Simulation summary

Formula & Symmetry & System & Theory & Remark & Result & expt. \\
\hline
BaSrTi2O6 & Fm-3m & -2% uniaxial strain along [001] & GGA-PBE & - & energy relative to the unstrained structure 4.289 meV atom⁻¹; σ (uniaxial, tension positive) -5.369 GPa & - \\
ordered In0.25Ga0.75Se & P3m1 & -1.5% biaxial strain in the (0001) plane, other dimensions held & PBE+D3(BJ) & - & electron band mass 0.10 mₑ & - \\
Cd3F2Br2Cl2 & Fmmm & +2% uniaxial strain along [010] & revPBE+D3 & - & energy relative to the unstrained structure 1.151 meV atom⁻¹; σ (uniaxial, tension positive) 0.614 GPa & - \\
ordered InP0.5As0.5 & P-4m2 & +1% biaxial strain in the (100) plane & GFN1-xTB (tight binding) & without LO-TO splitting & top zone-centre optical mode 322 cm⁻¹ & - \\
PtCu2Ti & F-43m & - & GGA-PBE & - & formation enthalpy -0.4 eV per atom & - \\
Ti3Co3Ge2Si & P-6 & - & optB88-vdW & - & cell volume per atom 14 Å^3/atom & - \\
ZnGaS2Cl & P2/m & at 1.5 GPa & PET-OMAD-S (machine-learned potential) & - & cell volume per atom 19 Å^3/atom & - \\
MgFBr & P63/mmc & +1.2% uniaxial strain along [1-100] & LAK & - & electron band mass 0.39 mₑ & - \\
AlB5N6 & Amm2 & at 4.5 GPa & GFN1-xTB (tight binding) & doubtful & hole effective mass (harmonic mean over directions) 1.797 mₑ & - \\
LiBaLaTeO6 & F-43m & - & LDA+U & - & cell volume per atom 12 Å^3/atom & - \\
PdAg5Sn2 & Pmm2 & +2% biaxial strain in the (100) plane & MACE-MPA-0 (machine-learned potential) & - & cell volume per atom 19 Å^3/atom & - \\
InGaPAs & Pm & +1.5% biaxial strain in the (100) plane & HSE06@PBE & - & computed VBM–CBM gap 0.8 eV & - \\
rhombohedral BaTiO3 & - & -1.5% uniaxial strain along [0001] & PBE0 & - & computed VBM–CBM gap 4.4 eV & unstrained BaTiO3 (P4mm): band gap = 3.4 eV \\
KTi2TaO6 & P4mm & at 5 GPa & GGA-PBE & not the ground state & cell volume per atom 12 Å^3/atom & - \\
cubic LaAlO3 & Pm-3m & - & GGA-PBEsol & - & unit cell dimension a 3.774 angstrom; density 6.606 g cm⁻³; mean distance to the closest neighbouring atom 2.043 angstrom & a = 3.78 Å (perovskite); LaAlO3 (rhombohedral perovskite, R-3c): density = 6.51 g/cm³ \\
α-GaPO4 & P3121 & +1.5% biaxial strain in the (0001) plane, other dimensions held & GGA-PBE & doubtful: the differences between the cells may be largely numerical noise or rounding & electron band mass 0.52 mₑ & - \\
Co3Cu3Sn2 & R-3m & - & optB88-vdW & doubtful: it includes the strain energy of another functional's geometry & formation enthalpy 0.2 eV per atom & - \\
Sn3Si2GeO12 & P2 & at 2.5 GPa & HSE06@PBE & - & computed VBM–CBM gap 3.7 eV & - \\
Li2CdPb & Fm-3m & - & LDA & - & c44 42.98 GPa; Hill-averaged Poisson ratio 0.268 & - \\
GeSi2O6 & C222 & +1.6% biaxial strain in the (010) plane & PBE+D3(BJ) & - & energy relative to the unstrained structure 3.824 meV atom⁻¹; direction-averaged in-plane stress σip (positive for tension) 2.747 GPa & - \\
LiLaAg2 & P4/mmm & -1.6% uniaxial strain along [110] & GGA-PBEsol & - & cell volume per atom 22 Å^3/atom & - \\
WO2 & Cmcm & - & GGA-PBE & - & density of states within about 0.4 eV of the Fermi energy 0.867 states/eV per atom & - \\
ordered Ta0.5Nb0.5N & P4/mmm & - & optB88-vdW & doubtful & density of states within about 0.2 eV of the Fermi energy 0.475 states/eV per atom; ⟨vF⟩ 7.689 10⁵ m/s & - \\
spinel CdAl2S4 & Fd-3m & - & PET-OMat-S (machine-learned potential) & - & cell volume per atom 20 Å^3/atom & CdAl2S4 (I-4): volume = 22.82 Å³/atom (diffraction) \\
TaSbO5 & Amm2 & - & r²SCAN & - & computed VBM–CBM gap 1.8 eV & - \\
NaCr2O4 & Imma & - & MS2 & not the ground state & highest spin moment of any atom 2.374 μ_B & - \\
L12 FePd3 & - & - & MACE-MPA-0 (machine-learned potential) & - & B0 171 GPa & bulk modulus = 188 GPa (atomically ordered cubic (Cu3Au type), single crystal, high-pressure single-crystal neutron diffraction) \\
Ni3Au & R-3m & +2.25% shear strain between [1-100] and [11-20] & LDA & - & density of states within about 0.2 eV of the Fermi energy 1.573 states/eV per atom; ⟨vF⟩ 2.219 10⁵ m/s; spin polarisation in the vicinity of the Fermi level -75.82 %; highest spin moment of any atom 0.647 μ_B & - \\
ordered WSe1.5Te0.5 & - & two-dimensional (2D) nanosheet, +1.5% uniaxial strain in its plane, at right angles to a shortest lattice vector & GGA-PBE & doubtful & CBM depth below vacuum 3.9 eV & - \\
GeBi2Te4 & R-3m & at 4.5 GPa & r²SCAN & - & computed minimum direct energy gap 0.304 eV & GeBi2Te4 (trigonal, R-3m) at ambient pressure: band gap = 0.19 eV \\
Ta2O5 & Cmmm & +1% biaxial strain in the (100) plane & optB88-vdW & - & cell volume per atom 14 Å^3/atom & unstrained Ta2O5 (Pmmm): volume = 12.73 Å³/atom (diffraction) \\
ordered Sn0.1Si0.4Ge0.5 & I-4 & +2% uniaxial strain along [100] & AM05 & - & electron band mass 0.27 mₑ & - \\